Calculated properties

formula	symmetry	theory	result	expt.
AlPSeS3	P-4	HSE06+D3	calculated direct band gap 2.76 eV; crystal density 2.93 g/cm³	-
Ag2GeSeS2	Cmc2_1	r2SCAN	calculated direct band gap 0.83 eV	-
Sr4As2Se	I-42d	r2SCAN	calculated direct band gap 1.95 eV	-
K4NaInS4	I222	HSE06	calculated direct band gap 3.56 eV; calculated electronic band gap E_g with SOC included 3.54 eV	-
RaAg2SiS4	P3_121	HSE06	calculated direct band gap 2.97 eV; calculated electronic band gap E_g with SOC included 2.79 eV; crystal density 5.05 g/cm³; formation energy ΔE_cp relative to the most competing phases -41 meV per atom	-
CdSn3O7	P-1	HSE06	calculated direct band gap 2.70 eV; calculated electronic band gap E_g with SOC included 2.55 eV; crystal density 7.02 g/cm³; formation energy ΔE_cp relative to the most competing phases 63 meV per atom	-
CuGaO2	Pna21	HSE06	calculated direct band gap 1.74 eV	band gap 1.47 eV (powder, diffuse reflectance absorption edge)
NiGe2O6	P4_2/mnm	HSE06	calculated direct band gap 1.63 eV	-